According to DFT-PBE, cubic Co (cobalt) in Fm-3m, #225 (remark: doubtful) has an atomic volume of 10.3 Å3/atom. Experimentally, Co (Fm-3m) has a volume of 11.17 Å³/atom (diffraction). At the DFT-PBEsol level, monoclinic indium germanate shows an atomic volume of 13.0 Å3/atom. Experiment gives In2Ge2O7 (C2/m) a volume of 12.54 Å³/atom (diffraction). At the DFT-PBEsol level, orthorhombic Si (silicon) in Cmcm, #63 shows an atomic volume of 20.0 Å3/atom. Experimentally, Si (Fd-3m) has a volume of 20.02 Å³/atom (298 K, diffraction). At the PET-OMat-S (machine-learned potential) level, Nb4N5 in I4/m shows an atomic volume of 11.5 Å3/atom. When it is measured, the volume is 11.28 Å³/atom (diffraction). At the DFT (LDA) level, orthorhombic AuAg<sub>2</sub>Li in Fmmm, #69 shows an atomic volume of 15.4 Å3/atom. According to DFT-PBE, orthorhombic ZrTiGeSi<sub>3</sub> in C222, #21 has an atomic volume of 16.0 Å3/atom. At the DFT-PBEsol level, monoclinic TiHfSi<sub>4</sub> in Pm, #6 shows an atomic volume of 14.9 Å3/atom. At the MACE-MPA-0 (machine-learned potential) level, orthorhombic Pd<sub>3</sub>Rb<sub>2</sub>Te<sub>4</sub> in Fddd, #70 shows an atomic volume of 32.0 Å3/atom. At the DFT-PBEsol level, hexagonal SnGe in P6<sub>3</sub>mc, #186 shows an atomic volume of 28.5 Å3/atom. According to MACE-MPA-0 (machine-learned potential), rhombohedral Al<sub>2</sub>InScO<sub>6</sub> in R3, #146 has an atomic volume of 10.5 Å3/atom. According to SevenNet-0 (machine-learned potential), β-tin-type indium antimonide in I-4m2, #119 has an atomic volume of 28.6 Å3/atom. When InSb (F-43m) is measured, the volume is 33.98 Å³/atom (diffraction). At the PET-OMat-S (machine-learned potential) level, In3Ga3Al2As8 in Pm shows an atomic volume of 25.8 Å3/atom. According to DFT-r2SCAN, TiIrSi2 in P21/m has an atomic volume of 14.2 Å3/atom. According to PET-OMat-S (machine-learned potential), alpha-titanium in P6<sub>3</sub>/mmc, #194 has an atomic volume of 17.3 Å3/atom. Measurements on it find a volume of 17.66 Å³/atom (diffraction). According to optB88-vdW, Cd3F2Br2Cl2 in Fmmm has an atomic volume of 29.2 Å3/atom. According to PBE+D3(BJ), monoclinic PdTa<sub>2</sub>S<sub>6</sub> in C2/m, #12 has an atomic volume of 18.7 Å3/atom. In experiments on PdTa2S6 (C2/m), the volume is 19.25 Å³/atom (diffraction). At the PBE+D3(BJ) level, monoclinic ZnMgCl<sub>4</sub> in C2/m, #12 shows an atomic volume of 21.6 Å3/atom. According to DFT-PBEsol, polar orthorhombic zirconia has an atomic volume of 11.2 Å3/atom. Measurements on it find a volume of 11.28 Å³/atom (diffraction). According to PET-OMAD-S (machine-learned potential), monoclinic AlGa<sub>2</sub>InSb<sub>3</sub>As in Cm, #8 has an atomic volume of 28.6 Å3/atom. According to DFT-PBE, LaYRe4Si2C2 in Amm2 has an atomic volume of 16.1 Å3/atom. At the DFT-r2SCAN level, orthorhombic nickel germanide shows an atomic volume of 13.3 Å3/atom. When NiGe (Pnma) is measured, the volume is 13.40 Å³/atom (diffraction). At the optB88-vdW level, CuAu-ordered AlGaAs<sub>2</sub> shows an atomic volume of 23.6 Å3/atom. At the r²SCAN+D3(BJ) level, triclinic SnGe<sub>2</sub>SiO<sub>8</sub> in P-1, #2 shows an atomic volume of 9.5 Å3/atom. According to PBE+D3(BJ), monoclinic SnTiSe<sub>4</sub> in C2/m, #12 has an atomic volume of 23.2 Å3/atom.